Computed values

| Formula | Symmetry | System | experiment | Functional | Remark | Result |
|---|---|---|---|---|---|---|
| NiSiO3 (nickel metasilicate) | C2/c, No. 15 | (001) surface plane, 7.3 Å thick film | - | PBEsol | doubtful: the cells may differ in a second way, such as a distortion that only some of them made, so their differences needn't come from the stated change | surface energy 1.18 J/m² |
| Bi2Ti | - | (101) slab, thickness: approx. 9 Å | - | r2SCAN | - | work function 4.08 eV |
| titanium dioxide-II | - | Ge dopant on a Ti site (Ge_Ti), 1/8 substitution | TiO2 (Pbcn): band gap = 3.18 eV (powder, nanostructure, valence-loss EELS and UV-VIS diffuse reflectance) | HSE06 | - | theoretical widest gap near the Fermi level 3.936 eV; theoretical gap between filled and empty levels 3.936 eV |
| IrRh2Pt | R-3m | (11-20) surface, 4.1 Å film | - | r²SCAN+SOC | - | work function 4.73 eV |
| Bi2S4Sr | Cmcm, No. 63 | O dopant on a S site (O_S) (next to 4 Bi), 1/16 substitution | - | HSE06 | doubtful: the cell's symmetry or starting geometry may have kept it from a lower structure | theoretical widest gap near the Fermi level 1.567 eV; theoretical gap between filled and empty levels 1.567 eV |
| MgZn2Se3 | I-4m2 | - | - | PBEsol+D3 | - | theoretical band gap 1.68 eV |
| In4Sb3Se | I-42m | neutral In-on-Se antisite, 32-atom cell | - | HSE06 | - | density of states within about 0.4 eV of the Fermi level 0.130 states/eV per atom |
| MgCu2Zn4 | R-3m | - | - | PBEsol | - | volume 13.7 Å³ per atom |
| S5SeZn6 | Pm, No. 6 | - | - | HSE06 | - | theoretical widest gap near the Fermi level 2.927 eV; theoretical gap between filled and empty levels 2.927 eV |
| VMo2NbS8 | Cm | neutral H interstitial, 24-atom cell, from the pure elements | - | BEEF-vdW | doubtful: it includes the strain energy of another functional's geometry | formation energy 0.05 eV |
| AgAl2Ti | P4mm, No. 99 | neutral Al vacancy (V_Al) (next to 8 Al and 4 Ti), supercell size: 32 atoms | - | HSE06 | - | density of states within about 0.4 eV of the Fermi level 0.471 states/eV per atom |
| (100) AgScSrTe3 surface | P21/m, No. 11 | 16.2 Å thick film | - | r2SCAN | - | ionization energy 5.35 eV |